Calculated properties

Crystal  Symmetry  System  Theory  Remark  V/N [Å^3/atom]  experiment
LiNaAg₂I₄  I4̄2m, #121  -  PBEsol  -  35.2  -
GaPSSe₃  P1, #1  +1% equibiaxial strain in (001)  vdW-DF3-opt1  -  24.6  -
ScAl5N6  P-4m2  -0.8% biaxial strain in the (110) plane  MS1  -  11.1  -
Ir₂CuAl₄  R3̄m, #166  -  HSE06  -  14.6  -
NiBi₂  C2/m, #12  -  PET-OMat-S (machine-learned potential)  -  24.2  -
Au2ZnGeSe4  I-4  -  PBEsol  -  24.0  -
CuSiSO₂  Pmc2₁, #26  -  HSE06+D3(BJ)  doubtful  13.8  -
BeCu₂Cl₄  I4̄2m, #121  under 4 GPa pressure  PET-OMat-S (machine-learned potential)  -  18.6  -
SrLu₂Se₄  Fd3̄m, #227  -  MACE-MPA-0 (machine-learned potential)  -  31.2  -
Mg₃Hf₄Zr₂  P1̄, #2  under 4 GPa pressure  PET-MAD-S 1.6 (machine-learned potential)  -  21.6  -
Sc₂InAl₂N₅  C2/m, #12  -1% equibiaxial strain in (001)  PET-OMat-S (machine-learned potential)  -  10.5  -
K₂YScTe₄  P2/m, #10  -  PET-MAD-S 1.6+D3(BJ) (machine-learned potential)  -  33.2  -
zinc-blende cobalt mononitride  -  under 12 GPa pressure  PBEsol  -  8.9  -
NbSi₂ (niobium disilicide)  Cmcm, #63  -1.2% equibiaxial strain in (001)  HSE06  -  14.6  unstrained NbSi2 (P6222): volume 14.60 Å³/atom (diffraction)
TiTa₂B₄  Immm, #71  -  HSE06  -  10.0  -
WC-type molybdenum monocarbide  -  +1% equibiaxial strain in (101̄0)  PET-OMAD-S (machine-learned potential)  -  10.3  -